LuZn12 in C2/m, Ga incorporated on the Zn sublattice (10-fold site), 1 in 24 | r2SCAN meta-GGA | unit-cell edge length a 10.09 Å | b lattice parameter 8.704 Å | c lattice constant 5.148 Å | average distance from the dopant site to its 10 nearest neighbors 2.638 Å | per-atom volume change ΔV/V0 0.727 %
InGa3TeSe3 in P1, Zn incorporated on the Ga sublattice (next to 1 Ga, 2 Se and 1 Te), 1 in 12 | r²SCAN+D3(BJ) | unit-cell edge length a 3.875 Å | b lattice parameter 6.783 Å | c lattice constant 8.539 Å | average distance from the dopant site to its 4 nearest neighbors 2.508 Å | per-atom volume change ΔV/V0 -1.342 %
FeRh5Ga4 in P4/mmm | SevenNet-0 (machine-learned potential) | average volume per atom 14 Å³/atom
Zr2Co2Al in C2/m | r2SCAN meta-GGA | electronic density of states near the Fermi level (within about 0.4 eV) 0.843 states/eV per atom
Sr3Au2Sn(101) surface in P4/mmm, 10.8 Å film | HSE06 hybrid DFT | workfunction 3.1 eV
NaCaLuH6 in P-6, neutral O interstitial, 54-atom cell, from the pure elements | SCAN (remark: doubtful: it includes the strain energy of another functional's geometry) | defect formation energy -3.8 eV
La5YP2As4 in C2/m | PET-OMat-S (machine-learned potential) | transverse acoustic velocity vT in polycrystalline form 2.626 km s⁻¹ | Debye temperature from elastic constants 285.4 K
Ag5F6(010) surface in C2/m, 4.9 Å film | DFT (PBEsol) | electronic density of states near the Fermi level (within about 0.2 eV) 0.698 states/eV per atom
CuAlBr4 in P-42c, Zn substituting for Al, 1 in 4 | r2SCAN meta-GGA | calculated maximum bandgap in the neighbourhood of the Fermi energy 2.909 eV | calculated E_gap (HOMO-LUMO) 0.000 eV [experiment: undoped CuAlBr4 (P-42c): optical gap = 4.39 eV (powder, diffuse reflectance onset)]
SrSnO3 in R-3c, Pb substituting for Sn, 1 in 8 | evGW0@r²SCAN | calculated maximum bandgap in the neighbourhood of the Fermi energy 3.320 eV | calculated E_gap (HOMO-LUMO) 3.320 eV [experiment: undoped SrSnO3 (orthorhombic perovskite, Pnma): band gap = 4.27 eV (indirect)]
LaNiO3 in Imma, Zn incorporated on the Ni sublattice, 1 in 8 | DFT (PBEsol) | electronic density of states near the Fermi level (within about 0.4 eV) 0.316 states/eV per atom | spin polarization around the Fermi energy -7.25 % | largest atomic spin magnetic moment 0.208 μ_B
Ti5Se4 in I4/m | DFT (PBEsol) | unit-cell edge length a 9.594 Å | c lattice constant 3.425 Å
Ti3AlC in Cmcm, neutral Ti-site vacancy (15-fold site), 30-atom cell, from the pure elements | MS-PBEl (remark: doubtful: it includes the strain energy of another functional's geometry) | defect formation energy 4.3 eV
NbRh8 in I4/mmm, (001) surface, 3.8 Å film | HSE12s (remark: doubtful: it includes the strain energy of another functional's geometry) | surface energy per unit area 2.7 J/m^2
Mg4Mn3CdS4Te4 in Cm | r2SCAN meta-GGA (remark: doubtful) | effective mass of electrons 0.31 m₀
LaYAgAl(110) surface in P4mm, 7.6 Å film | HSE06 hybrid DFT | workfunction 3.1 eV
Ra2LuMoO6 in Fm-3m | r2SCAN meta-GGA | formation energy -3.0 eV atom⁻¹
Ag6InSb in Pmm2, neutral Ag-on-In antisite defect, 32-atom cell, from the pure elements | BLYP (remark: doubtful: it includes the strain energy of another functional's geometry) | defect formation energy -0.3 eV
Ta3AlC2 in P63/mmc, Ti substituting for Ta (3-fold site), 1 in 24 | DFT (PBEsol) | ΔE_sub -0.6 eV
cubic CaSiO3 perovskite in Pm-3m, Mg substituting for Si, 1 in 8 | HSE06 hybrid DFT | calculated maximum bandgap in the neighbourhood of the Fermi energy 6.364 eV
Ti2WRh, thin film exposing the (110) face, about 9 Å thick, with Zr for the outermost Ti | HSE06 hybrid DFT | calculated VBM–CBM gap 0.0 eV
YScIn2N4(110) surface in P4mm, 7.0 Å film | r2SCAN meta-GGA | surface energy per unit area 1.0 J/m^2
Ru2Co3Ni2(11-20) surface in R3m, 3.8 Å film | PET-OMat-S (machine-learned potential) | surface energy per unit area 2.5 J/m^2
Nb2V3Al in P63/mmc | PET-MAD-S 1.6 (machine-learned potential) | average volume per atom 15 Å³/atom